Simulation summary

When tetragonal Li$_3$Te$_2$ [P4/nmm, no. 129] is calculated with r2SCAN, the volume is 23.7 Å³ per atom.
We ran r2SCAN on tetragonal ReGa$_2$Ge [P4$_2$/mnm, no. 136] and found that its volume is 18.3 Å³ per atom.
When monoclinic BaSnI$_4$ [C2/m, no. 12] is calculated with HSE06+D3, the volume is 43.6 Å³ per atom.
We ran r2SCAN on tetragonal Mg$_2$Rh$_2$PdSn$_4$ [I$\bar{4}$m2, no. 119] and found that its volume is 20.7 Å³ per atom.
When Ba2FeCrO8 [P21/m] is calculated with r2SCAN+U, the volume is 15.3 Å³ per atom.
When trigonal PbAsO$_3$Cl [P$\bar{3}$, no. 147] is calculated with HSE06+D3, the volume is 16.7 Å³ per atom.
Measurements on NaNbO2 (P63/mmc) find a volume of 11.01 Å³/atom (diffraction). When NaNbO2 [P63/mmc] is calculated with r2SCAN, the volume is 10.9 Å³ per atom.
In experiments on CuAlSe2 (I-42d), the volume is 21.54 Å³/atom (diffraction). When CuAu-ordered copper aluminum diselenide is calculated with HSE06+D3, the volume is 20.9 Å³ per atom.
Experimentally, Y2O3 (Ia-3) has a volume of 14.90 Å³/atom (295 K, diffraction). We ran r2SCAN on A-type yttrium oxide [P$\bar{3}$m1, no. 164] and found that its volume is 13.5 Å³ per atom.
When Tb3NS3 [Pnma] is calculated with r2SCAN, the volume is 21.2 Å³ per atom.
When Hf2N2S [P63/mmc] is calculated with r2SCAN, the volume is 14.2 Å³ per atom.
When monoclinic Zr$_{11}$Te$_8$ [P2/m, no. 10] is calculated with r2SCAN+rVV10, the volume is 26.9 Å³ per atom.